We ran r2SCAN+SOC on MoN [P63/mmc, No. 194] (ε_[1-100] = +2.4%, uniaxial) and found that its atomic volume is 10.1 Å³/atom. Experiment gives unstrained MoN (P63mc) a volume of 10.01 Å³/atom (diffraction).